DFT results

Q: What does r²SCAN+rVV10 give for B2 CoTi in Pm-3m?
A: The formation enthalpy is -0.4 eV per atom.
Experiment gives it a formation enthalpy of -82.6 kJ/mol, or -0.428 eV/atom (298 K, direct synthesis calorimetry).

Q: What does r²SCAN+D4 give for K2Mo3O10 in C2/c?
A: The static dielectric constant κ is 8.
In the lab, it shows a static permittivity of 5.6 (ceramic, microwave frequency, sintered at 520 °C).